When AlGa3B2P6 in Pm is calculated with SevenNet-0+D3(BJ) (machine-learned potential), the cell volume per atom is 16.8 Å³ per atom.
When Hf2TiS3Se3 in Cm is calculated with r2SCAN+D3(BJ), the cell volume per atom is 22.7 Å³ per atom.
When Ta2PdSe6 in C2/m is calculated with rev-vdW-DF2, the cell volume per atom is 22.2 Å³ per atom.
We ran SevenNet-0 (machine-learned potential) on Li3AgF4 in Im-3m and found that its cell volume per atom is 10.8 Å³ per atom.
We ran DFT (PBE) on Si2GeO6 in C2 and found that its cell volume per atom is 13.7 Å³ per atom.
We ran PBE+D3(BJ) on TaZrS4 in P2/m and found that its cell volume per atom is 19.9 Å³ per atom.
When CdO in Fm-3m is calculated with DFT (PBEsol), the cell volume per atom is 13.0 Å³ per atom. Experiment gives it a volume of 12.95 Å³/atom (diffraction).
When Be2CdZnTeSe3 in Cm is calculated with DFT (PBEsol), the cell volume per atom is 22.0 Å³ per atom.
We ran MACE-MPA-0 (machine-learned potential) on BaSrZnWO6 in F-43m and found that its cell volume per atom is 13.6 Å³ per atom.
When Nb2MoWS4Se4 in Pm is calculated with rVV10, the cell volume per atom is 20.8 Å³ per atom.
We ran PET-OMAD-S (machine-learned potential) on InAlO3 in P63/mmc and found that its cell volume per atom is 10.9 Å³ per atom.
When Rb2Sb2Al2O7 in P-3m1 is calculated with DFT (PBE), the cell volume per atom is 19.0 Å³ per atom.
When H-LaBO3 in P2_1/m is calculated with MACE-MPA-0 (machine-learned potential), the cell volume per atom is 13.3 Å³ per atom. Experimentally, LaBO3 (P21/m) has a volume of 12.86 Å³/atom (diffraction).
We ran MACE-MPA-0 (machine-learned potential) on GeCSi2O8 in C2 and found that its cell volume per atom is 12.5 Å³ per atom.
We ran rigid-ion Morse (force field) on Mg4SnSiO8 in F-43m and found that its cell volume per atom is 10.8 Å³ per atom.
We ran PET-OMat-S (machine-learned potential) on La2Zn6Sn2Ge in Amm2 and found that its cell volume per atom is 21.5 Å³ per atom.
When rocksalt NaF in Fm-3m is calculated with revPBE+D3(BJ), the cell volume per atom is 12.6 Å³ per atom. Experiment gives it a volume of 12.44 Å³/atom (303 K, diffraction).
When wurtzite InP is calculated with MACE-MPA-0 (machine-learned potential), the cell volume per atom is 26.7 Å³ per atom. In experiments on InP (F-43m), the volume is 25.41 Å³/atom (diffraction).
We ran DFT (PBEsol) on Fe3Co2Ni7 in P2/m and found that its cell volume per atom is 10.6 Å³ per atom.
We ran PBE+D3(BJ) on 2H-TaS2 in P6_3/mmc and found that its cell volume per atom is 18.9 Å³ per atom. When it is measured, the volume is 19.18 Å³/atom (diffraction).
When ordoñezite (ZnSb2O6) is calculated with SevenNet-0 (machine-learned potential), the cell volume per atom is 11.8 Å³ per atom. In the lab, it shows a volume of 11.19 Å³/atom (diffraction).
When BaGa3Au2 in P-3m1 is calculated with DFT-LDA, the cell volume per atom is 21.2 Å³ per atom.
We ran DFT (PBEsol) on SnGeSi2O8 in P1 and found that its cell volume per atom is 17.8 Å³ per atom.
We ran DFT-LDA on Sc2Ge2Se3S2 in P-3m1 and found that its cell volume per atom is 20.9 Å³ per atom.
When Al2GaP3O12 in C2 is calculated with DFT (PBE), the cell volume per atom is 13.7 Å³ per atom.
We ran PET-OMat-S+D3(BJ) (machine-learned potential) on Mo2S3Se in Pm and found that its cell volume per atom is 18.0 Å³ per atom.
We ran DFT (PBEsol) on LaScSb in I4/mmm and found that its cell volume per atom is 27.6 Å³ per atom.
We ran DFT (PBEsol) on ScZnAlO4 in R3m and found that its cell volume per atom is 11.3 Å³ per atom.
We ran r2SCAN meta-GGA on SnSi2Ge3 in Cmc2_1 and found that its cell volume per atom is 23.4 Å³ per atom.
We ran DFT (PBEsol) on Mn2S3O in Pmn2_1 (remark: not the ground state) and found that its cell volume per atom is 15.2 Å³ per atom.
When MnFeTe2 in P-3m1 is calculated with PET-OMat-S (machine-learned potential), the cell volume per atom is 19.4 Å³ per atom.
When CoNi6 in C2/m is calculated with MEAM (force field), the cell volume per atom is 11.0 Å³ per atom.